[r²SCAN+rVV10] GaSe (P-6m2): static permittivity = 9.0 [experiment: static permittivity = 9.8 (in the basal plane, infrared channel spectra)]